Calculated properties

ZrNb3O6 [R-3] / hybrid DFT (HSE06) / a: 8.149 Å / c: 14.50 Å / mass density: 5.568 g cm⁻³ / mean nearest-neighbor separation: 2.045 Å
LiCu3 [Pm-3m], with the lattice vectors of AuCu3 / rev-vdW-DF2 / near-Fermi-level density of states (DOS, window half-width ≈ 0.2 eV): 0.334 states/eV per atom / Hill-averaged shear modulus G_H: 25.84 GPa / VRH Young's modulus: 66.84 GPa / C11: 72.17 GPa / C12: 44.79 GPa / C44: 39.48 GPa
Sc4AgNi2Li [R-3m] / DFT (PBEsol) (remark: without LO-TO splitting) / highest phonon wavenumber at q = 0 (without LO–TO splitting): 403 cm^-1
Ti2InAl [P4/mmm], -0.8% biaxial strain parallel to (100) / PBEsol+DMFT / maximum long-time d-shell magnetic moment in the paramagnetic phase: 0.289 μ_B / maximum short-time (τ = 0) d-shell moment: 1.665 μ_B / quasiparticle mass renormalization: 1.322
Bi3RuSc2O9 [P-3m1] / hybrid DFT (HSE06) / largest on-site spin moment: 1.238 μ_B
chromium gallium carbide MAX phase / PBEsol+DMFT / maximum long-time d-shell magnetic moment in the paramagnetic phase: 0.384 μ_B / maximum short-time (τ = 0) d-shell moment: 1.956 μ_B / quasiparticle mass renormalization: 1.369
Y2NiPdAs2 [Pmc21], under uniaxial strain of +1.6% in the [010] direction / DFT (r2SCAN) / distance from Ni to its farthest first-shell neighbor: 2.341 Å / strain averaged over the two transverse directions: -0.631 %
HfGeSeTe3 [Cmc21], at 6 gigapascals / PET-OMAD-S+D3(BJ) (machine-learned potential) / cell volume per atom: 23 Å³/atom
Ba2AsH [P4/nmm] / DFT (LDA) (remark: doubtful: it includes the strain energy of another functional's geometry) / heat of formation: -0.9 eV/atom
Zr2Cd3Ga [Fmmm] / DFT (r2SCAN) / heat of formation: -0.2 eV/atom
Pt3In2 [P63/mmc], under uniaxial strain of -2% in the [1-100] direction / PET-OMat-S (machine-learned potential) / cell volume per atom: 19 Å³/atom
MoAl5 [P6322] / DFT (LDA) / near-Fermi-level density of states (DOS, window half-width ≈ 0.4 eV): 0.193 states/eV per atom
TaMn4Mo5 [P4/mmm] / PBEsol+DMFT (remark: doubtful: the result may owe much to the strain of another method's geometry) / maximum long-time d-shell magnetic moment in the paramagnetic phase: 1.465 μ_B / maximum short-time (τ = 0) d-shell moment: 2.410 μ_B / quasiparticle mass renormalization: 2.417
MgZn3W4O16 [C2] / DFT (PBEsol) / cell volume per atom: 11 Å³/atom
C20H10N2 [P-1] / HSE06+D3 / cell volume per atom: 10 Å³/atom [experiment: volume 10.24 Å³/atom (100 K, diffraction)]
Ti10B5CSi4 [Pm], under uniaxial strain of +0.5% in the [100] direction / DFT (r2SCAN) / distance from C to its farthest first-shell neighbor: 2.229 Å / strain averaged over the two transverse directions: -0.148 %
HfGeO4 [Cmmm] / DFT (PBEsol) / cell volume per atom: 11 Å³/atom [experiment: HfGeO4 (I41/a): volume 10.34 Å³/atom (diffraction)]
PtSn4 [Ccce] / r²SCAN+D3(BJ) / calculated energy gap: 0.0 eV [experiment: band gap 0 eV (orthorhombic PtSn4 type, metallic, no gap)]
C10H2Cl2O2S2 [C2/c] / rVV10 / calculated energy gap: 0.8 eV
Bi2TaSbO8 [P2/c] / SCAN+rVV10 / electron effective mass m*: 1.02 m_0
LaPdAuSn2 [P4/nmm] / TPSS (remark: doubtful: it includes the strain energy of another functional's geometry) / heat of formation: -0.8 eV/atom
CuAl2O4 [P-42m] / DFT (PBEsol) / mass density: 3.692 g cm⁻³ / mean nearest-neighbor separation: 1.805 Å / a: 4.251 Å / c: 4.519 Å / Cu-site bond length averaged over the 4 nearest neighbours: 1.967 Å [experiment: CuAl2O4 (Fd-3m): density 4532 kg/m³ (293 K)]
Rb2MgCaF6 [Fm-3m] / DFT (PBEsol) / Poisson's ratio ν_H in the Hill approximation: 0.260 / longitudinal sound speed in the polycrystalline material: 5.343 km/s / isotropic aggregate V_S: 3.041 km/s / Debye temperature from elastic wave velocities: 406.4 K
Hf3Ru2Ni [P4/mmm] / HSEsol / near-Fermi-level density of states (DOS, window half-width ≈ 0.4 eV): 0.502 states/eV per atom
RhNi6Au [P4/mmm] / SOGGA (remark: doubtful: it includes the strain energy of another functional's geometry) / heat of formation: 0.0 eV/atom
SrGeBr6 [R-3m] / SOGGA / hole effective mass m_h* harmonically averaged over directions: 2.125 m_0 / C11: 6.49 GPa / C12: 2.80 GPa / C13: 7.92 GPa / C33: 49.60 GPa
Co5Ni2Si2Ge2 [P3m1] / DFT (PBEsol) / near-Fermi-level density of states (DOS, window half-width ≈ 0.4 eV): 0.927 states/eV per atom / degree of spin polarisation around E_F: -3.07 % / largest on-site spin moment: 0.094 μ_B
MgCuSTe [P4/mmm], at 4.5 GPa / MS-B86bl / cell volume per atom: 19 Å³/atom
PdPtOCl2 [C2/c] / DFT (r2SCAN) / heat of formation: -0.5 eV/atom
ScGa2AlN4 [Pm] / DFT (LDA) / electron effective mass m*: 0.28 m_0
Mo3Ni2AgAl15 [Cm] / EAM (force field) (remark: doubtful: it relaxed to a cell whose proportions differ from the given one's by over 8%) / bulk modulus K: 81 GPa
IrPtRh4Ni2Al8 [Imm2], under uniaxial strain of -4.5% in the [001] direction / DFT (r2SCAN) (remark: doubtful) / total energy per atom referenced to zero strain: 4.841 meV/atom